First-principles data

LaNiAs (space group I41md) | MACE-MPA-0 (machine-learned potential) | volume: 21 Å³/atom
Zr2Co (space group I4/mmm) | DFT (LDA) | volume: 17 Å³/atom [experimental value: Zr2Co (I4/mcm): volume 18.62 Å³/atom (diffraction)]
ordered AlP0.5As0.5 (space group R3m, rhombohedral), +1.5% biaxial strain parallel to (0001) | GFN1-xTB (tight binding) | volume: 22 Å³/atom
InAl2P3 (space group P6322, hexagonal), -1.2% biaxial strain parallel to (10-10) | DFT-r2SCAN | volume: 18 Å³/atom
InTi2 (space group P63/mmc, hexagonal) | DFT-HSE06 | volume: 18 Å³/atom
Ag3AsSe4 (space group P-43m, cubic), -1.6% biaxial strain parallel to (111) | DFT-r2SCAN | volume: 26 Å³/atom
WCaO4 (space group P2/c, monoclinic) | DFT-PBEsol | volume: 13 Å³/atom [experimental value: WCaO4 (I41/a): volume 13.03 Å³/atom (diffraction)]
Na2Rb2SeTe (space group P4mm, tetragonal) | DFT (LDA) | volume: 32 Å³/atom
PtPd2Te3Se3 (space group R3, rhombohedral) | MACE-MPA-0 (machine-learned potential) | volume: 23 Å³/atom
ZnRhZrMg (space group F-43m, cubic) | DFT (LDA) | volume: 16 Å³/atom
Pb4Cr (space group Im-3m, cubic) | DFT-PBEsol (remark: not the ground state) | volume: 28 Å³/atom
Zr2TaSi3C6 (space group P3m1, trigonal) | MS2 | volume: 13 Å³/atom
Pt2V (space group Cmcm, orthorhombic) | SevenNet-0 (machine-learned potential) | volume: 15 Å³/atom [experimental value: Pt2V (Immm): volume 14.39 Å³/atom (diffraction)]
Ni2Cu3Ru (space group P3m1, trigonal) | DFT-r2SCAN | volume: 12 Å³/atom
Al2Pt2VTa (space group P-4m2, tetragonal) | DFT-PBEsol | volume: 17 Å³/atom
B4P3Sb (space group P3m1, trigonal) | PBE0-1/3 | volume: 13 Å³/atom
B3 ZnO, uniaxial strain ∥ [001]: +1.2% | DFT-HSE06 | volume: 12 Å³/atom [experimental value: unstrained ZnO (P63mc): volume 11.90 Å³/atom (293 K, diffraction)]
Sr3Bi2Se6 (space group R-3m), -1.5% uniaxial strain along [1-100] | r2SCAN+D3(BJ)-ATM | volume: 30 Å³/atom
CuAu-ordered GaAlN2 (space group P-4m2), at 5 GPa | DFT-r2SCAN | volume: 11 Å³/atom
BeZnCd4Te6 (space group Cm) | DFT-HSE06 | volume: 32 Å³/atom
ZnCuAuPd (space group Pmmm, orthorhombic) | DFT-r2SCAN | volume: 14 Å³/atom
CdLiCsTe2 (space group I-4m2, tetragonal) | DFT (LDA) | volume: 30 Å³/atom
ordered Mo0.25W0.75 (space group Immm, orthorhombic), +1% biaxial strain parallel to (010) | EAM (force field) | volume: 16 Å³/atom
HfP2 (space group P6/mmm, hexagonal) | rev-vdW-DF2 | volume: 16 Å³/atom
Zn2MgO3 (space group I-4m2, tetragonal), at p = 15 GPa | DFT-PBEsol | volume: 11 Å³/atom
RhTiAs (space group F-43m, cubic) | DFT-HSE06 | volume: 17 Å³/atom [experimental value: RhTiAs (Pnma): volume 14.88 Å³/atom (diffraction)]
RuBaP (space group P4/nmm, tetragonal) | DFT-r2SCAN | volume: 27 Å³/atom
NaGeO6I (space group P312, trigonal), -3% biaxial strain parallel to (0001) | DFT (LDA) | volume: 12 Å³/atom
LaNa2O6I (space group R-3, rhombohedral) | r2SCAN+rVV10 | volume: 14 Å³/atom
Mo6TaTi (space group Amm2, orthorhombic) | DFT-r2SCAN | volume: 16 Å³/atom
PbSnGe2Si8 (space group P1, triclinic) | DFT (LDA) | volume: 22 Å³/atom
GaAlPt5 (space group P4/mmm, tetragonal) | optB88-vdW | volume: 16 Å³/atom